Computed values

MgPbBi2 [P4/mmm, No. 123]; PET-OMat-S (machine-learned potential) (remark: without LO-TO splitting); ω_max(Γ) 135 cm⁻¹
LiNbO3-type MgSnO3, -3% uniaxial strain along [0001]; PBE (remark: doubtful; without LO-TO splitting); ω_max(Γ) 627 cm⁻¹
AgNSe3 [R3c, No. 161]; PBE (remark: doubtful: it relaxed to a cell whose proportions differ from the given one's by over 8%; without LO-TO splitting); ω_max(Γ) 589 cm⁻¹
GeSi3 [Pmn21], -0.75% biaxial strain in the (001) plane; PBEsol (remark: without LO-TO splitting); ω_max(Γ) 499 cm⁻¹; vs expt.: Si0.75Ge0.25 (diamond-type random alloy, Fd-3m): highest zone-centre phonon 502 cm⁻¹ (film, 300 K, Raman scattering)
cubic Laves phase Au2Pb, +1.2% biaxial strain in the (110) plane; EAM (force field) (remark: without LO-TO splitting); ω_max(Γ) 125 cm⁻¹
CaIr2 [Fd-3m], on the lattice of SrIr2; r²SCAN (remark: without LO-TO splitting); ω_max(Γ) 218 cm⁻¹
ordered AgTa0.5Nb0.5O3 [R-3, No. 148], on the lattice of Na2TaNbO6; PBEsol (remark: without LO-TO splitting); ω_max(Γ) 892 cm⁻¹
TaTe2, 2D form; PBE (remark: without LO-TO splitting); ω_max(Γ) 215 cm⁻¹